DFT results

compound	symmetry	theory	cell parameter a [angstrom]	lattice parameter c [angstrom]	experiment
Cu2 La1	P6/mmm	vdW-DF2	4.472	3.976	a = 4.345, c = 3.819 Å (diffraction)